formula, symmetry, case, functional, remark, result, measured
hexagonal Nb₂CrN₃, "P6̄m2, No. 187", on the lattice of Nb2MoN3, DFT-PBEsol, -, density of states within about 0.4 eV of the Fermi energy 0.528 states/eV per atom; spin polarization around the Fermi energy 28.09 %; maximum site-projected spin moment 1.314 μB, -
orthorhombic cadmium antimonide, "Pbca, No. 61", -, DFT-PBEsol, doubtful: it includes the strain energy of another functional's geometry, formation energy per atom 0.01 eV/atom, formation enthalpy -15.1 kJ/mol (298 K)
Ga₂SeTe₂, -, freestanding sheet, DFT-HSE06, doubtful: this k-mesh is coarse for a metal, vacuum work function 5.16 eV, -
MnFe3, P2/m, -, DFT-PBEsol, -, volume 10.8 Å^3/atom, -
trigonal CdZn₃S₃Se, "P3m1, No. 156", +1.5% biaxial strain in the (0001) plane, vdW-DF, -, volume 24.8 Å^3/atom, -
tetragonal Zn₃S₂Te, "I4̄m2, No. 119", -4.5% biaxial strain in the (001) plane, SevenNet-0 (machine-learned potential), -, "strain energy 20.97 meV atom⁻¹; average in-plane normal stress (+ tensile, − compressive) -3.247 GPa", -
trigonal W₄S₇Se, "P3m1, No. 156", -, PBE+D3(BJ), -, hole eff. mass (directional harmonic avg.) 0.810 m_0, -
orthorhombic Pb₃ZrTi₂O₉, "Cmmm, No. 65", -, DFT-PBEsol, -, formation energy per atom -2.44 eV/atom, -
tetragonal LaRh₂InPb, "I4mm, No. 107", -, DFT-PBEsol, -, formation energy per atom -0.37 eV/atom, -
tetragonal ZrAl, "P4/mmm, No. 123", +0.8% uniaxial strain along [001], DFT-r2SCAN, -, density of states within about 0.2 eV of the Fermi energy 0.676 states/eV per atom; average vF 5.284 10⁵ m/s; strain energy 0.471 meV atom⁻¹; uniaxial stress (tension positive) 0.758 GPa, -
cubic NbCo, "Pm3̄m, No. 221", -, DFT-PBEsol, -, a-axis length 3.035 Å; D_calc 9.022 g/cm³; mean nearest-neighbour distance 2.628 Å; smallest first-neighbour distance of niobium 2.628 Å; first-shell Nb bond distance (max.) 2.628 Å, -
tetragonal LaFeAl₂O₆, "I4̄2m, No. 121", -, PET-OMat-S (machine-learned potential), not the ground state, volume 10.3 Å^3/atom, -
tetragonal Bi₂OTe₂, "P4/nmm, No. 129", on the lattice of Bi2OSe2, HSE06@PBE, -, calculated minimum direct band gap 0.636 eV, -
zincblende aluminum phosphide, -, -, DFT-PBEsol, without LO-TO splitting, maximum zone-center phonon frequency (no LO-TO splitting) 435 cm-1, zone-centre TO phonon 54.6 meV (300 K)
Zn4S3Te, Cm, -, DFT-PBE, without LO-TO splitting, maximum zone-center phonon frequency (no LO-TO splitting) 293 cm-1, -
monoclinic Sn₃GeSi₂N₈, "C2, No. 5", +0.8% uniaxial strain along [010], DFT-PBE, -, volume 12.7 Å^3/atom, -
tetragonal CaMgNCl, "I4̄m2, No. 119", -, PET-MAD-S 1.6 (machine-learned potential), -, volume 17.1 Å^3/atom, -
monoclinic TiGe₃O₈, "C2/m, No. 12", -, HSEsol, -, calculated minimum direct band gap 3.581 eV, -
CuZn2GaS4, I-42m, +1% uniaxial strain along [001], PBE+rVV10L, -, calculated energy band gap 1.35 eV, -
orthorhombic Al₂SeS, "Pmn2₁, No. 31", -, GW (G0W0@PBE), -, calculated minimum direct band gap 2.807 eV, -
rock-salt GeSe, Fm-3m, -, PW91, -, formation energy per atom -0.22 eV/atom, GeSe (Pnma): formation enthalpy -50.3 kJ/mol (298.15 K)
2H-tungsten diselenide, -, -, DFT-HSE06, -, calculated minimum direct band gap 1.872 eV, "smallest direct gap 1.71 eV (2H, 77 K, A exciton transition energy, exciton binding not added)"
cubic Al₄AsP₃, "P4̄3m, No. 215", -, DFT-r2SCAN, doubtful: it includes the strain energy of another functional's geometry, formation energy per atom -0.72 eV/atom, -
1T-hafnium disulfide, -, -1% uniaxial strain along [11-20], HSE06@PBE, -, calculated minimum direct band gap 2.780 eV, -
trigonal TaSiCSn, "P3m1, No. 156", -, DFT-r2SCAN, doubtful: it includes the strain energy of another functional's geometry, formation energy per atom 0.56 eV/atom, -
monoclinic Ge₂As₂STe₄, "Cm, No. 8", -, PET-OMat-S (machine-learned potential), -, formation energy per atom -0.02 eV/atom, -
monoclinic PtCu₂, "C2/m, No. 12", on the lattice of PtNi2, DFT-PBE, -, density of states within about 0.2 eV of the Fermi energy 0.434 states/eV per atom, -
LaAgOS, P3m1, -0.8% biaxial strain in the (0001) plane, DFT-PBE, -, volume 22.1 Å^3/atom, unstrained LaAgOS (P4/nmm): volume 18.53 Å³/atom (diffraction)
monoclinic Tl₄Ga₄SSe₇, "Pm, No. 6", "+3% biaxial strain in the (001) plane, other dimensions held", rev-vdW-DF2, -, mean nearest-neighbour distance 2.565 Å; smallest first-neighbour distance of sulfur 2.637 Å; first-shell S bond distance (max.) 2.639 Å, -
polar orthorhombic zirconia, -, -, DFT-PBE, -, calculated minimum direct band gap 4.015 eV, "ZrO2 (monoclinic, P21/c): smallest direct gap 5.3 eV (electron energy loss spectroscopy)"
orthorhombic OsSeTe, "Pmn2₁, No. 31", -, DFT-PBE, -, hole eff. mass (directional harmonic avg.) 0.834 m_0, -
WMoS₄, -, "freestanding sheet, on the lattice of WMoSe4", DFT-r2SCAN, -, lowest optical phonon frequency at Γ (imaginary shown as negative) 135.2 cm-1, -